Simulation summary

Task: estimate the DFT (PBEsol) result for the Sn_Al defect (site 2 of 5) in NbTiAl₁₀ [#149] (1 in every 30 substituted).
Answer: ΔE_sub 0.4 eV

Q: What does r2SCAN meta-GGA give for the Srᵢ (q = 0) defect in rock-salt strontium oxide (calculated in a cell of 32 atoms)?
A: The displacement d_max of the most displaced host atom is 0.500 Å.

Task: estimate the r2SCAN meta-GGA result for the (10-11) surface of hcp Sc [P63/mmc] (5.0 Å film).
Answer: average distance from each atom to its closest neighbor 3.056 Å, distance between the top and bottom atomic planes of the slab 2.679 Å and smallest interatomic separation 3.007 Å

Task: estimate the DFT-LDA result for the V_Si (q = 0) defect (site 1 of 3) in SnSi₃Ge₄ [#24] (32-atom supercell, elemental reference states) (remark: doubtful: it includes the strain energy of another functional's geometry).
Answer: E_f 2.8 eV

Q: What does DFT (PBE) give for nickel monosilicide(100) surface [#59] (film 9.0 angstroms in thickness)?
A: The DOS within ~0.2 eV of EF is 0.392 states/eV per atom.

Task: estimate the DFT (PBE) result for NbMoCN(112̄0) surface [#156] (film 5.9 angstroms in thickness).
Answer: average distance from each atom to its closest neighbor 2.068 Å, distance between the top and bottom atomic planes of the slab 4.174 Å and smallest interatomic separation 2.014 Å

Task: estimate the rVV10 result for a two-dimensional crystal of 2H-tin disulfide (2-layer-thick film).
Answer: average distance from each atom to its closest neighbor 2.621 Å, thickness between the outermost atoms 8.837 Å and average layer-to-layer distance 5.852 Å

Q: What does RPBE give for monoclinic GaAlO₃?
A: The theoretical band gap Eg is 3.5 eV.
In the lab, GaAlO3 (alloy, R-3c) shows a band gap of 6.45 eV (film, XPS energy-loss onset).

Task: estimate the r2SCAN meta-GGA result for 3C-silicon carbide.
Answer: highest Gamma-point phonon wavenumber of the calculated cell 833.3 cm⁻¹

Q: What does DFT (PBEsol) give for Fe₂GeS₂Se(010) surface [#7] (film 11.2 angstroms in thickness) (remark: doubtful)?
A: The work function φ is 4.4 eV.

Q: What does r2SCAN meta-GGA give for MoSi2-type Zr₂Pd(100) surface [#139] (film 6.6 angstroms in thickness)?
A: The work function φ is 3.3 eV.

Q: What does SevenNet-l3i5 (machine-learned potential) give for CeFeSi [#129]?
A: The volume is 18 A^3/atom.

Task: estimate the r2SCAN meta-GGA result for TaTiC₂(110) surface [#123] (film 4.4 angstroms in thickness).
Answer: work function φ 3.3 eV

Task: estimate the DFT-LDA result for chalcopyrite silver gallium sulfide(110) surface [#122] (film 8.2 angstroms in thickness).
Answer: conduction band minimum below the vacuum level 4.6 eV

Task: estimate the DFT (PBEsol) result for yttrium nickel borocarbide(100) surface [#139] (film 3.5 angstroms in thickness).
Answer: work function φ 4.4 eV

Q: What does DFT-LDA give for L21 Co₂FeSi (remark: doubtful)?
A: The DOS within ~0.4 eV of EF is 0.666 states/eV per atom and the spin polarization near the Fermi level is -42.46 %.

Q: What does PET-OMat-S (machine-learned potential) give for Fe₄CoNi₂(0001) surface [#166] (film 11.5 angstroms in thickness)?
A: The surface formation energy is 2.2 J/m^2.

Q: What does r2SCAN meta-GGA give for the V_O (q = 0) defect (next to 2 Ir) in WIrO₆ [#123] (32-atom supercell, elemental reference states)?
A: The E_f is 2.6 eV.

Q: What does r2SCAN meta-GGA give for Si₃As₃N(0001) surface [#176] (film 3.8 angstroms in thickness)?
A: The surface formation energy is 0.1 J/m^2.

Task: estimate the PET-OMat-S (machine-learned potential) result for RuIr(101̄1) surface [#166] (film 9.4 angstroms in thickness).
Answer: surface formation energy 2.8 J/m^2

Task: estimate the DFT (PBEsol) result for rock-salt zirconium nitride [#225].
Answer: DOS within ~0.4 eV of EF 0.328 states/eV per atom, VRH shear modulus G 159.1 GPa, modulus of elasticity (Hill average) 399.0 GPa, elastic stiffness c11 579.8 GPa, elastic stiffness c12 115.4 GPa and elastic stiffness c44 123.0 GPa
Measurements on it find a shear modulus of 160 GPa, a Young's modulus of 510 GPa (fcc), a C11 of 471 GPa (295 K, neutron scattering), a C12 of 88 GPa (295 K, neutron scattering) and a C44 of 138 GPa (295 K, neutron scattering).

Task: estimate the DFT (PBEsol) result for the In_Al (q = 0) defect (site 3 of 3) in In₃Al₃P₅As [#156] (36-atom supercell, elemental reference states).
Answer: E_f 0.5 eV

Q: What does DFT (PBE) give for the (110) surface of MgZrRuGa [F-43m] (4.5 Å film)?
A: The work function φ is 3.6 eV.

Task: estimate the DFT (PBEsol) result for YScAl3N5 [Imm2].
Answer: E_f -1.4 eV atom⁻¹